Computed values

| formula | symmetry | case | method | computed direct gap Eg,dir [eV] | observed |
|---|---|---|---|---|---|
| AlAs | P42/mnm | -3.6% uniaxial strain along [110] | LDA | 1.050 | unstrained AlAs (F-43m): smallest direct gap 3.02 eV (at room temperature) |
| Ba2HfS2Se2 | I4/mmm | +1.2% biaxial strain in the (001) plane | GLLB-SC | 1.794 | - |
| rhombohedral YWN3 | R3c, no. 161 | ε_[11-20] = -1%, uniaxial | PBEsol | 1.513 | - |
| AlBAs2 | R3m | -1% biaxial strain in the (0001) plane | PBEsol0 | 2.012 | - |
| InGaN2 | P-4m2 | +2% biaxial strain in the (100) plane | TASK | 0.893 | In0.5Ga0.5N (alloy, wurtzite, P63mc): band gap 1.75 eV (film, 295 K, optical absorption) |
| tetragonal YVO4 | P4/nbm, no. 125 | - | r2SCAN | 2.626 | YVO4 (I41/amd): band gap 3.7 eV (phosphor host, Eu activated) |
| trigonal GaAl2P3 | P3m1, no. 156 | pressure: 8 GPa | HSE06 | 3.438 | - |
| monoclinic Sc7InO12 | Pm, no. 6 | - | LDA | 2.581 | - |